Calculations on Ga4N3P [R3m] with DFT-r2SCAN yield a lattice constant a of 3.335 Å and a c of 33.23 Å.

With r2SCAN+D3(BJ)+SOC, we obtain for monoclinic Sb2SeTe2 [P21/m] (remark: doubtful: it includes the strain energy of another functional's geometry) an enthalpy of formation of -0.1 eV per atom.

Calculations on Y4Ni3PdSi2 [Cm] with PET-OMat-S (machine-learned potential) yield a V/N of 19 Å³/atom.

With MACE-MPA-0 (machine-learned potential), we obtain for orthorhombic CrNi5 [Amm2] an arithmetic mean of the Voigt and Reuss shear moduli of 88.56 GPa, a VRH Young's modulus of 231.8 GPa, a Poisson's ratio from the Hill-averaged bulk and shear moduli of 0.309, a longitudinal acoustic velocity (polycrystalline average) of 6.058 km s⁻¹, a transverse acoustic velocity vT in polycrystalline form of 3.186 km s⁻¹ and an elastic Debye temperature θD of 477.5 K.

With DFT-r2SCAN, we obtain for tetragonal ordered Hf0.5Zr2.5Ru2 [P4/mmm] a mean density of states in a window of roughly ±0.4 eV centred on EF of 0.551 states/eV per atom.

With mBEEF, we obtain for Ge substituting for Sn in Ag7Sn [Fm-3m] (1 in 4) (remark: doubtful: it includes the strain energy of another functional's geometry) a substitution energy E_sub of 0.5 eV.

With r2SCAN+SOC, we obtain for the (10-10) surface of Pt2ZnGe2 [P-3m1] (11.2 Å film) (remark: doubtful) a mean density of states in a window of roughly ±0.2 eV centred on EF of 0.349 states/eV per atom.

With r2SCAN+D3(BJ)-ATM, we obtain for monoclinic Sc6BSe5 [C2/m] a mean density of states in a window of roughly ±0.4 eV centred on EF of 0.426 states/eV per atom.

With DFT-r2SCAN, we obtain for monoclinic RhAuGa3 (110) [C2/m] (13.1 Å film) a calculated bandgap of 0.0 eV.

With r2SCAN+SOC, we obtain for Ta(Hf) in hexagonal ordered Hf0.5Zr0.5N [P-6m2] (12.5% Ta) a mean density of states in a window of roughly ±0.4 eV centred on EF of 0.255 states/eV per atom.

Calculations on Bi(Se) in monoclinic GeSe2 [C2/m] (1 in 24) with DFT (LDA) (remark: doubtful: it includes the strain energy of another functional's geometry) yield a substitution energy E_sub of 1.2 eV.

Calculations on elpasolite Rb2NaCuF6 with SevenNet-l3i5 (machine-learned potential) yield a V/N of 15 Å³/atom.

Calculations on tetragonal Ca4Sn2N [I41/amd] with PET-OMAD-S (machine-learned potential) (remark: doubtful: the cell is unstable against strain in DFT) yield a stiffness matrix element C11 of 94.61 GPa, a stiffness matrix element C12 of 24.20 GPa, a stiffness matrix element C13 of 28.68 GPa, a stiffness matrix element C33 of 75.96 GPa and a stiffness matrix element C44 of -58.00 GPa.

Calculations on Mo(Hf) in hexagonal HfPdSn [P63mc] (1 in 12) with DFT-HSE06 yield a substitution energy E_sub of 3.0 eV.

Calculations on monoclinic Ag2HgSiS3Te (010) [Cm] (4.0 Å film) with vdW-DF3-opt1 yield an ionisation energy of 5.6 eV.

With HISS, we obtain for the (001) surface of Au5Ag2 [C2/c] (14.9 Å film) a WF of 4.6 eV.

Calculations on tetragonal ZrPbO4 (110) [I41/a] (7.4 Å film) with WC yield an ionisation energy of 6.2 eV.

Calculations on S substituting for Cl (site 2 of 2) in Rb4AuICl2 [P2/m] (1 in 8) with r2SCAN+D3(BJ) (remark: doubtful: it includes the strain energy of another functional's geometry) yield a substitution energy E_sub of 3.3 eV.

Calculations on hexagonal AuCoO2 [P63/mmc] with DFT-r2SCAN yield a V/N of 11 Å³/atom.

Calculations on a sheet of rhombohedral Zr3NbS8 [R-3m] (1 layer) with DFT (LDA) (remark: doubtful: it includes the strain energy of another functional's geometry) yield an enthalpy of formation of -1.5 eV per atom.

Calculations on a sheet of monoclinic ordered GeS0.5Se0.5 [P21/c] (2 layers) with DFT (LDA) yield a calculated minimum direct band gap of 1.292 eV. In the lab, bulk GeS0.5Se0.5 (alloy, Pnma) shows a smallest direct gap of 1.38 eV (polarised absorption and photoreflectance).

With vdW-DF-C09, we obtain for neutral V(Hg) (next to 4 Te) in monoclinic ordered HgS0.2Se0.2Te0.6 [Cm] (30-atom cell) a largest local spin magnetic moment μ_spin of 0.000 μ_B.

Calculations on neutral V(Ba) in orthorhombic BaHfS3 [Cmcm] (30-atom cell, from the pure elements) with DFT (LDA) (remark: doubtful: it includes the strain energy of another functional's geometry) yield an energy of formation of 6.5 eV.

With DFT-HSE06, we obtain for hexagonal Y3PdAl5 [P-62m] a calculated bandgap of 0.0 eV.